Formula  Space group  System  Theory  Remark  Result  experiment
Cl2LiNa  No. 123  biaxially strained by -1.5% in the (001) plane  PBE  without LO-TO splitting  top optical phonon 235 cm-1  -
LaO3Sc  No. 155  -  SevenNet-l3i5 (machine-learned potential)  without LO-TO splitting  top optical phonon 559 cm-1  -
As2In4PSb  No. 111  -  PBEsol  -  energy of formation -0.14 eV/atom  -
α-LiFeO2-type InLiO2  -  biaxially strained by -3.6% in the (001) plane  PBEsol  without LO-TO splitting  top optical phonon 643 cm-1  -
Cd7S6Se  R3m  -  WC  -  calculated band gap 0.54 eV  -
Cl6Cs2PbSn  No. 123  -  r²SCAN+D3(BJ)  doubtful: it includes the strain energy of another functional's geometry  energy of formation -1.74 eV/atom  -
MoRu3Si3Zr2  No. 38  -  PBE  -  density of states within about 0.2 eV of the Fermi level 0.577 states/eV per atom  -
Li4O4Ti  No. 63  uniaxial [001] strain of +0.5%  rigid-ion Morse (force field)  -  volume 10.1 Å³/atom  -
rock-salt LaP  Fm-3m  -  PBE  -  density 5.086 g/cm³; mean distance to the nearest neighbour 3.027 Å; lattice constant a 6.054 Å; mean distance from the P site to its 6 nearest neighbours 3.027 Å  density 5.157 g/cm³ (X-ray), a = 6.025 Å (X-ray diffraction)
PtS2Se2Sn  No. 156  -  PBE0@PBE  -  calculated smallest direct gap 2.143 eV  -
ZnSiN2  P-6m2  at 8 GPa  rev-vdW-DF2  -  volume 11.0 Å³/atom  -
InGaS2  P-6m2  -  PBE+D3(BJ)  -  hole mass (harmonic mean over directions) 0.356 m_e; shear modulus (Hill average) 18.92 GPa; Young's modulus (Hill average) 47.43 GPa; elastic constant C11 89.74 GPa; elastic constant C12 27.02 GPa  -